Computed values

At the DFT-PBEsol level, HfSiW (I4mm, tetragonal) shows a bulk modulus of 189 GPa.
According to DFT-PBEsol, BN (F$\bar{4}$3m, cubic) (-0.5% (111) biaxial strain) has a bulk modulus of 399 GPa. Experiment gives unstrained BN (zinc blende, F-43m) a bulk modulus of 400 GPa (300 K, adiabatic, derived from elastic constants).
At the DFT-PBEsol level, B2 PdCu (Pm-3m) shows a bulk modulus of 185 GPa.
At the SevenNet-l3i5 (machine-learned potential) level, AlInNSb (R3m, rhombohedral) shows a bulk modulus of 63 GPa.
At the DFT-PBEsol level, NaCl-type HNa (under an applied pressure of 12 GPa) shows a bulk modulus of 65 GPa. In experiments on HNa (Fm-3m), the bulk modulus is 19.4 GPa (powder, high-pressure X-ray diffraction).
According to PET-OMAD-S (machine-learned potential), MgTe$_{2}$Zn (P3m1, trigonal) has a bulk modulus of 41 GPa.
According to DFT-PBEsol, C$_{2}$CaCdO$_{6}$ (R$\bar{3}$, rhombohedral) has a bulk modulus of 91 GPa.
At the DFT-PBEsol level, B$_{4}$ScY (Pmmm, orthorhombic) shows a bulk modulus of 184 GPa.
According to PET-OMAD-S (machine-learned potential), Ba$_{3}$F$_{8}$Pb (Pm$\bar{3}$m, cubic) has a bulk modulus of 59 GPa.
According to PET-OMat-S (machine-learned potential), Al$_{2}$IrPt (P4/mmm, tetragonal) has a bulk modulus of 200 GPa.
At the DFT-PBEsol level, antifluorite Na2Se (Fm-3m) (+3% biaxial strain in the (001) plane) shows a bulk modulus of 21 GPa.
At the WC level, CdPb$_{2}$Te$_{3}$ (P$\bar{3}$m1, trigonal) shows a bulk modulus of 48 GPa.